DFT results

We ran the study of doping limits (r2SCAN+rVV10, against HSE06's band edges) on AgAlP2S6 (#43) and found that its Fermi-level limit for hole doping, measured upward from the top of the valence band is 0.57 eV and its n-type doping limit (E_CBM − EF) is 1.58 eV.
We ran r2SCAN on Gd3YO6 (#148) and found that its total magnetic moment per atom is 0.0 μB/atom.
When Pt9Zn2Sb (#123) is calculated with LDA, the E_form is -0.3 eV atom⁻¹.
When ScHfNb2C4(01-18) (#160) is calculated with r2SCAN, the surface energy σ is 1.6 J/m2.
When LaIn4(151) (#65) is calculated with r2SCAN, the surface energy σ is 0.6 J/m2.
We ran r2SCAN on SrAu5(11-21) (#191) and found that its surface energy σ is 0.8 J/m2.
When a neutral O vacancy in Lu4Zr3O12 (P-1) (O-rich) is calculated with r2SCAN, the defect formation enthalpy ΔHf is 6.7 eV.
We ran r2SCAN on ZrNbGa (P63/mmc) and found that its total magnetic moment per atom is 0.0 μB/atom.
We ran r2SCAN+U on CrHf2O6 (P-1) and found that its shear modulus is 118 GPa and its Young's modulus of elasticity is 302 GPa.
We ran r2SCAN on CuZr12Sn3O32 (#217) and found that its density is 6.27 g/cm3, its decomposition energy ΔEd (compound minus competing phases) is 85 meV/atom and its cohesive energy (E_coh) is 6.71 eV atom⁻¹.
When KSnAs (#186) is calculated with HSE06, the calculated E_gap is 0.9 eV. In experiments on it, the band gap is 0.65 eV (powder, diffuse reflectance).
We ran r2SCAN+rVV10 on ZnGeBiAs (R3m) and found that its bulk elastic modulus is 51 GPa.
When TiIrSi (#62) is calculated with r2SCAN, the bulk elastic modulus is 226 GPa.
We ran r2SCAN on MnFe15P64 (#5) (remark: the magnetic order is undecided) and found that its maximum local magnetic moment is 1.10 Bohr magnetons, its volume magnetization μ0M is 0.01 T and its ferromagnetic stabilization energy relative to the lowest competing magnetic order is 0.0 meV per magnetic atom.
When LaMg3Sb3 (#194) is calculated with r2SCAN+rVV10, the E_form is -0.8 eV atom⁻¹.
We ran HSE06 on thallium gallium ditelluride (TlGaTe2) (#140) and found that its calculated E_gap is 1.0 eV. In experiments on it, the band gap is 0.84 eV (thermal gap from electrical transport).
When Sm8Pd7GaSb16 (#119) (non-spin-polarized) is calculated with r2SCAN, the density is 8.50 g/cm3 and the total DOS at the Fermi energy is 0.466 per eV per atom.
We ran r2SCAN on Mn2Ge (Pnma) and found that its maximum local magnetic moment is 3.78 Bohr magnetons, its volume magnetization μ0M is 0.00 T, its absolute spin polarisation at the Fermi level is 0.00 % and its ferromagnetic stabilization energy relative to the lowest competing magnetic order is -41 meV per magnetic atom.
When sodalite-type Sr4Al6WO16 (#217) is calculated with HSE06, the calculated minimum direct band gap is 5.22 eV and the bandgap calculated with spin–orbit coupling (SOC) is 5.22 eV.
When a (101) slab of lead zirconate titanate 50/50 (Pb2ZrTiO6) (#99) is calculated with r2SCAN+rVV10, the surface energy σ is 1.3 J/m2.
When ScRhZn (#62) is calculated with r2SCAN, the weighted surface energy of the Wulff shape is 1.41 J/m2, the Wulff area fraction of the main facet family is 28 %, the equilibrium crystal shape (ECS) flatness is 1.016, the elongation ratio of the Wulff shape is 1.03, the sphericity Ψ of the equilibrium particle shape is 0.95 and the formation energy of a 5 nm nanoparticle is -0.550 eV atom⁻¹.
We ran HSE06 (on a learned potential's structures, which DFT didn't relax again where its forces were small, with any size correction from that potential's own relaxations, and in HSE06's lattice) on Ga3AlN4 (#6) and found that its HSE06-calculated migration energy Em of Cu_i along the easiest route is 0.742 eV.
When monoclinic manganese(II) metavanadate is calculated with r2SCAN+rVV10, the density is 4.28 g/cm3, the decomposition energy ΔEd (compound minus competing phases) is -12 meV/atom and the cohesive energy (E_coh) is 5.88 eV atom⁻¹.
When Ti3Nb3Sn2 (#155) is calculated with r2SCAN, the shear modulus is 38 GPa and the Young's modulus of elasticity is 104 GPa.